- cubic CaO₂ [Pa3̄, no. 205]: r2SCAN, averaged at 300 K, over all directions mean hole mass 3.05 mₑ
- orthorhombic WNiSi [Pnma, no. 62]: DFT (r2SCAN) calculated band gap 0.00 eV
- monoclinic Zr₇TiNi₈CAs₇ [Pm, no. 6]: DFT (PBEsol) magnetic moment 0.00 μB/atom
- tetragonal TiZnSb₂ [I4̄2d, no. 122], (103)-oriented surface: r2SCAN+rVV10 (remark: may be polar) surface energy 0.87 J/m2
- Ti18Al5Sn7N9 [Cm]: DFT (PBEsol) magnetic moment 0.00 μB/atom
- monoclinic SrLaZnTaO₆ [P2₁, no. 4]: a hybrid's calculation of manganese's light (HSE06 ΔSCF on r2SCAN+U's structure, scaled to measurement) energy of Mn²⁺'s emission 1.6 eV
- orthorhombic NaPtGa₂ [Pnma, no. 62]: r2SCAN+rVV10 density 8.19 g/cm³, energy above competing phases -10 meV/atom, cohesive energy 3.84 eV/atom, states at Fermi level 0.22 per eV per atom
- orthorhombic BiMoO₄Cl [Pca2₁, no. 29]: r2SCAN+D4 shear modulus 23 GPa, Young's modulus 54 GPa